First-principles data

L21 Ni₂HfAl was studied in r2SCAN, where its E_form equals -0.65 eV/atom. As measured, it has a formation enthalpy of -232.8 kJ/mol (high-temperature direct synthesis calorimetry). scheelite-type barium tungsten oxide was studied in PBEsol, Reuss's bound at 300 K, on the crystal relaxed again in that, where its bulk modulus K equals 59 GPa. Experimentally, BaWO4 (I41/a) has a bulk modulus of 52 GPa (scheelite, 300 K, powder x-ray diffraction under pressure). NaBaP3O9 in P212121 was studied in PBE, where its mean atomic volume equals 14.8 Å³/atom. Experiment gives NaBaP3O9 (P212121) a volume of 14.02 Å³/atom (diffraction). Within r²SCAN+D3, lithium orthomolybdate in R3̄ is found to have an electronic contribution to the dielectric constant of 2.81.